First-principles data

Crystal & Symmetry & Method & Result & experiment \\
\hline
ThY₂H₉ & Immm & DFT-r2SCAN & theoretical density 6.29 g/cm^3; E$_{hull}$ (compound itself excluded from the hull) 86 meV/atom; cohesive energy per atom 3.52 eV atom⁻¹; electronic density of states at the Fermi level N(E$_{F}$) 0.19 per eV per atom & - \\
CaMg$_{2}$ & P6$_{3}$/mmc & DFT-r2SCAN & magnetic moment per atom 0.00 μB/atom & - \\
Cs2BaTe2 & P-3m1 & DFT-HSE06 & calculated E$_{gap}$ 2.79 eV & - \\
GaAsBr & R$\bar{3}$m & r2SCAN+rVV10 & theoretical density 4.57 g/cm^3; cohesive energy per atom 3.09 eV atom⁻¹ & - \\
NbPtSn & P6$_{3}$/mmc & DFT (LDA) & mean atomic volume 17.2 Å3/atom & - \\
KMnInAs2 & P3m1 & DFT-r2SCAN & theoretical density 4.47 g/cm^3; cohesive energy per atom 2.99 eV atom⁻¹ & - \\
AcSiBr & P$\bar{3}$m1 & DFT-PBE & enthalpy of formation -1.27 eV atom⁻¹ & - \\
Li2P2S6 & C2/m & r2SCAN+D4 & magnetic moment per atom 0.00 μB/atom & - \\
TiSnO4 & Pm & DFT-r2SCAN & magnetic moment per atom 0.00 μB/atom & - \\
TlSe$_{3}$Cl & P2/c & G0W0@r2SCAN (with r2SCAN's spin-orbit coupling added) & calculated min. direct gap (G0W0, incl. SOC) 2.76 eV; calculated E$_{g}$,dir − E$_{g}$ (G0W0+SOC) 0.32 eV & - \\
RhBO3 & R-3c & DFT-r2SCAN & theoretical density 5.96 g/cm^3; E$_{hull}$ (compound itself excluded from the hull) -39 meV/atom; cohesive energy per atom 5.79 eV atom⁻¹ & - \\
ThRu2Si2 & I4/mmm & DFT-r2SCAN & r2SCAN electron-phonon resistivity at room temperature in the lowest-resistivity direction 10.33 uOhm cm; resistivity anisotropy ρ$_{max}$/ρ$_{min}$ (r2SCAN) 2.7; phonon-limited resistivity at 77 K from the Ziman formula (r2SCAN) 2.80 uOhm cm; temperature coefficient of the phonon-limited resistivity at room temperature in r2SCAN 0.373 % per K; r2SCAN Drude scattering time τ at room temperature 13.6 fs; ħω_p (r²SCAN) 4.49 eV & - \\
CsRbCl2 & Fm-3m & the Bethe-Salpeter equation (on r2SCAN's bands) & BSE binding energy of the lowest singlet exciton 0.854 eV; energy offset ΔE of the lowest optically bright exciton from the lowest singlet state 0.000 meV; E(first non-dark singlet) − E(S$_{1}$) 0.000 meV; first bright exciton's total oscillator strength 12.71 per nm³; oscillator strength of the first bright exciton along its strongest polarization direction 12.7 per nm³; E(S$_{1}$) − E(T$_{1}$) 194.7 meV & - \\
Zr4N3H & Pm-3m & isotropic Eliashberg theory in PBEsol & isotropic Migdal–Eliashberg critical temperature 7.6 K & - \\
sodium tetrathioarsenate & I$\bar{4}$3m & DFT-r2SCAN & static k value 11.6 & - \\
KCuTe & P6$_{3}$/mmc & r2SCAN+rVV10, at 300 K with vibrations & r2SCAN volume at room temperature including vibrational effects 28.49 Å3/atom & volume 28.57 Å³/atom (diffraction) \\